| Compound | Symmetry | System | measured | Functional | Average volume per atom [A^3/atom] |
|---|---|---|---|---|---|
| Lu3LaB | Pm-3m | - | - | MACE-MPA-0 (machine-learned potential) | 26.7 |
| AlB3N4 | Imm2 | at a pressure of 2 GPa | - | PET-OMAD-S+D3(BJ) (machine-learned potential) | 9.6 |
| Sc2Ge3Te6 | R3m | - | - | rev-vdW-DF2 | 28.4 |
| HfTiO4 | P21/c | - | - | SevenNet-0 (machine-learned potential) | 11.7 |
| TiO2(B) | C2/m | - | TiO2 (P42/mnm): volume = 10.41 Å³/atom (diffraction) | GFN1-xTB (tight binding) | 10.6 |
| Ga3PSb2 | P3m1 | at 3 GPa | - | GGA-PBE | 25.4 |
| D022 NbPd3 | I4/mmm | ε_biax = +0.8% in the (100) plane | unstrained NbPd3 (I4/mmm): volume = 14.90 Å³/atom (diffraction) | r²SCAN | 15.4 |
| ZnHfP2 | R3m | - | - | LAK | 23.6 |
| Ru | Fm-3m | - | Ru (P63/mmc): volume = 13.55 Å³/atom (diffraction) | GGA-PBEsol | 13.4 |
| cubic GeSe | - | - | GeSe (Pnma): volume = 22.91 Å³/atom (diffraction) | GGA-PBEsol | 21.5 |
| Li4Na2HgPb | P4/mmm | ε_biax = +1.6% in the (001) plane | - | BLYP | 21.8 |
| Al3AsP2 | P3m1 | - | - | GGA-PBEsol | 21.3 |
| Sr3Ti2RuO9 | P4/mmm | - | - | MACE-MPA-0 (machine-learned potential) | 12.4 |
| ZrTa2C3 | P-3m1 | - | - | PET-OMat-S (machine-learned potential) | 11.8 |
| spinel ZnIn2O4 | - | - | - | PET-OMat-S (machine-learned potential) | 13.2 |
| HfNiSi2 | Pmma | at a pressure of 6 GPa | - | PET-MAD-S 1.6 (machine-learned potential) | 14.1 |
| CaFeOS | Cmc21 | ε_biax = -1% in the (001) plane | unstrained CaFeOS (P63mc): volume = 17.29 Å³/atom (293 K, diffraction) | GGA-PBE | 16.8 |
| LiInO2 | R-3m | ε_[0001] = +0.75%, uniaxial | - | PBE+D3(BJ) | 11.2 |
| Pb2Si3C5 | P3m1 | - | - | optB88-vdW | 13.5 |
| Ba2H6CoO6 | P21/c | ε_biax = +1.2% in the (010) plane | unstrained Ba2H6CoO6 (P21/c): volume = 10.73 Å³/atom (298 K, diffraction) | SevenNet-l3i5 (machine-learned potential) | 11.3 |
| BrF3 | Cmc21 | - | volume = 16.07 Å³/atom (diffraction) | SevenNet-l3i5+D3(BJ) (machine-learned potential) | 15.6 |
| wurtzite MgS | P63mc | - | MgS (Fm-3m): volume = 17.61 Å³/atom (diffraction) | r²SCAN | 22.6 |
| Ga4PbSi | R3m | +2% uniaxial strain along [0001] | - | PET-OMat-S (machine-learned potential) | 22.4 |
| CsCl-type SiRu | Pm-3m | - | - | GGA-PBE | 12.7 |